Computed values

* ordered Ta0.5Nb0.5Cr2 (space group F-43m, no. 216): DFT-PBEsol average volume per atom 13.5 Å³/atom
* MoMn2Si (space group Fm-3m, no. 225): DFT-HSE06 density of states N(E) averaged over approximately EF ± 0.2 eV 0.184 states/eV per atom, Fermi velocity averaged over the Fermi surface 2.231 10⁵ m/s
* ordered RbVBr2.5Cl0.5 (space group Amm2, no. 38): DFT-PBEsol (remark: not the ground state) maximum spin magnetic moment on a single atom 2.518 Bohr magnetons
* CuAlSn2O6 (space group R3, no. 146): SevenNet-0 (machine-learned potential) formation energy per atom -1.67 eV atom⁻¹
* Zr2RuAl3 (space group R-3m, no. 166): DFT-PBEsol elastic stiffness constant C33 266.3 GPa, elastic stiffness constant C44 84.79 GPa, direction-averaged Drude plasma frequency 3.218 eV, ħω_p,ab 2.730 eV, Drude ħω_p (c-axis component) 4.020 eV, (ρλ)_avg over directions 13.67 10⁻¹⁶ Ω m²
* ordered Mg0.25Cd0.5Hg0.25Se (space group I-42m, no. 121), +2.4% (001) biaxial strain: DFT-PBEsol calculated band gap 0.47 eV
* RhCu7 (space group Fm-3m, no. 225): rSCAN (remark: doubtful: it includes the strain energy of another functional's geometry) formation energy per atom 0.00 eV atom⁻¹
* Ba2BiSbO6 (space group R-3, no. 148): DFT-PBEsol average volume per atom 15.6 Å³/atom; vs experimental value: volume 15.66 Å³/atom (diffraction)
* Ca3Ga2O6 (space group I4/mmm, no. 139): MS-PBEl average volume per atom 12.7 Å³/atom
* Sc2GeSe4 (space group Fd-3m, no. 227): PET-MAD-S 1.6 (machine-learned potential) min. optical phonon freq. at Γ (imag. as negative) 75.64 cm-1, mean κ_lat (T = 300 K) 2.040 W/mK, average κL at room temperature (isotopically pure) 2.063 W/mK
* WAl (space group P4/nmm, no. 129): DFT-r2SCAN average volume per atom 15.3 Å³/atom
* Mg4SeTe3 (space group I-42m), -1.6% biaxial strain in the (001) plane: DFT-PBEsol average volume per atom 31.1 Å³/atom
* Pb5STe4 (space group R3m): r2SCAN+rVV10 electron band mass 0.36 m_0
* FeCo2Ge (space group P4/mmm, no. 123): DFT-HSE06 average volume per atom 11.8 Å³/atom
* ZrNb2CN2 (space group I4mm, no. 107): DFT (LDA) (remark: doubtful: it includes the strain energy of another functional's geometry) formation energy per atom -1.39 eV atom⁻¹
* RhPt2 (space group Immm): PET-OMat-S (machine-learned potential) (remark: without LO-TO splitting) highest-frequency Γ mode without LO–TO splitting 170 cm-1
* V4NiPd (space group Cmmm): DFT (LDA) density of states N(E) averaged over approximately EF ± 0.2 eV 1.039 states/eV per atom
* HfTi2NbN4 (space group Pmm2, no. 25): DFT-r2SCAN crystallographic density Dx 8.475 g/cm^3, mean nearest-neighbor separation 2.168 Å, lattice constant a 3.000 Å, lattice constant b 5.317 Å, cell length c 5.198 Å, ⟨dNN⟩ (Ti site, 6-fold coordination) 2.184 Å
* PdBaAs (space group P-6m2): PET-OMAD-S (machine-learned potential) isotropic shear modulus μ (Hill approximation) 18.83 GPa, E_Hill 51.21 GPa, elastic stiffness constant C11 101.0 GPa, elastic stiffness constant C12 75.95 GPa, elastic stiffness constant C13 34.79 GPa, elastic stiffness constant C33 76.15 GPa
* InAl2P2N (space group Imm2, no. 44): CAM-B3LYP calculated Eg (direct) 4.604 eV
* ordered ZnS0.5Se0.25Te0.25 (space group R3m, no. 160): DFT-PBEsol crystallographic density Dx 6.120 g/cm^3, mean nearest-neighbor separation 2.564 Å, lattice constant a 3.669 Å, cell length c 37.17 Å, ⟨dNN⟩ (Zn site, 6-fold coordination) 2.630 Å
* PbGe7 (space group I-42m): DFT-PBEsol (remark: without LO-TO splitting) highest-frequency Γ mode without LO–TO splitting 271 cm-1
* Zr4Se7S (space group Cm): HSE06+D3(BJ) calculated band gap 0.81 eV
* ordered ZnS0.75Te0.25 (space group Pmm2, no. 25): r2SCAN+rVV10 formation energy per atom -0.64 eV atom⁻¹